[r²SCAN] Sc2MgIn9 (P4/mmm): cell volume per atom = 23 Å^3/atom
[r2SCAN+U] spodiosite-type Ca2CrO4Cl: cell volume per atom = 15 Å^3/atom [lab value: volume = 15.31 Å³/atom (diffraction)]
[r²SCAN] Ti3V3Pt2 (Pmm2): cell volume per atom = 15 Å^3/atom
[r2SCAN+rVV10] Rb2UNp2S6 (C2/m): cell volume per atom = 31 Å^3/atom
[r²SCAN] Cu5Al2Si (Pbam): cell volume per atom = 12 Å^3/atom
[r²SCAN] SrCuZrS3 (Cmcm): cell volume per atom = 20 Å^3/atom
[r²SCAN] Ca2AuP2 (C2/m): cell volume per atom = 22 Å^3/atom
[r²SCAN] Ti2AgAu (Pmma): cell volume per atom = 17 Å^3/atom
[r²SCAN] Sc3Mg4In (Immm): cell volume per atom = 23 Å^3/atom
[r²SCAN] HfTa4Nb5 (P4/mmm): cell volume per atom = 18 Å^3/atom
[r²SCAN] NaPuSiS4 (P-1): cell volume per atom = 24 Å^3/atom
[r2SCAN+rVV10] NaBaBi (P-62m): cell volume per atom = 36 Å^3/atom [lab value: volume = 36.16 Å³/atom (diffraction)]
[r2SCAN+rVV10] Hg2GaBr (P2_1/m): cell volume per atom = 26 Å^3/atom
[r2SCAN+rVV10] Cs5RbCl6 (C2/m): cell volume per atom = 40 Å^3/atom
[r2SCAN+rVV10] KEuAg2Te4 (P4mm): cell volume per atom = 29 Å^3/atom
[r²SCAN] V12Rh3Ir (Pmmm): cell volume per atom = 13 Å^3/atom
[r²SCAN] MgZr4Rh5 (P4/mmm): cell volume per atom = 17 Å^3/atom
[r²SCAN] KBrF6 (R-3m): cell volume per atom = 15 Å^3/atom
[r2SCAN+U] Dy2CuB8O16 (P2_1/c): cell volume per atom = 10 Å^3/atom [lab value: volume = 9.87 Å³/atom (diffraction)]
[r²SCAN] V4Rh3Pt (Pmma): cell volume per atom = 14 Å^3/atom
[r²SCAN] Rb2PbGeO4 (Pmmn): cell volume per atom = 19 Å^3/atom
[r²SCAN] KTl4F5 (I4/m): cell volume per atom = 21 Å^3/atom
[r²SCAN] Hf2Co2Zn3 (C2/m): cell volume per atom = 15 Å^3/atom
[r²SCAN] Mg4Pd5Sn (P4/mmm): cell volume per atom = 16 Å^3/atom
[r²SCAN] Rh5IrGa6 (Immm): cell volume per atom = 14 Å^3/atom
[r²SCAN] CoNi4Ir (P-1): cell volume per atom = 11 Å^3/atom
[r²SCAN] TiNbPdAu (P4mm): cell volume per atom = 17 Å^3/atom
[r²SCAN] Ba3Sc2O5Te (P4/mmm): cell volume per atom = 19 Å^3/atom
[r²SCAN] Na4U3NpN8 (R-3m): cell volume per atom = 15 Å^3/atom
[r²SCAN] SrMg8Rh4 (I4/mmm): cell volume per atom = 19 Å^3/atom
[r2SCAN+rVV10] ordered BaTe0.5Se0.5 (Pmmn): cell volume per atom = 40 Å^3/atom
[r2SCAN+rVV10] RbTl2In3Cl6 (C2/m): cell volume per atom = 32 Å^3/atom